Within optB88-vdW, a nanosheet of 1T-stannic selenide (P-3m1, trigonal) (2-layer stack) is found to have a calculated band gap E_g of 0.59 eV. Measurements on bulk SnSe2 (P-3m1) find a band gap of 1.2 eV (300 K, optical absorption). Within PBEsol, the (100) surface of Pb2SSe (P4/nmm) (8.6 Å film) is found to have a surface energy γ of 0.34 J/m^2. Within rVV10, AlN (aluminium nitride) (P-6m2, hexagonal) is found to have a stiffness matrix element C44 of 24.00 GPa. Within r2SCAN, calcite-type AlBO3 (R-3c) is found to have a lattice parameter a of 4.465 angstrom and a unit-cell parameter c of 13.73 angstrom. Experimentally, it has a = 4.464, c = 13.745 Å (diffraction). a L12 AuCu3(111) slab (film thickness 6.6 Å) was studied in PBE (remark: doubtful), where its electronic density of states near the Fermi level (within about 0.2 eV) equals 0.530 states/eV per atom. Within LDA, nitrogen-site oxygen in cubic zirconium(III) nitride (site fraction 1/16) (remark: doubtful: it includes the strain energy of another functional's geometry) is found to have a substitution energy E_sub of -1.29 eV. Within PET-MAD-S 1.6 (machine-learned potential), a ZrTiN2(11-20) slab (R-3m, rhombohedral) (film thickness 9.3 Å) is found to have a surface energy γ of 2.87 J/m^2. Within PBE, Al substituting for Sn in ilmenite-type ZnSnO3 (R-3) (1 in 8) is found to have a substitution energy E_sub of -1.49 eV.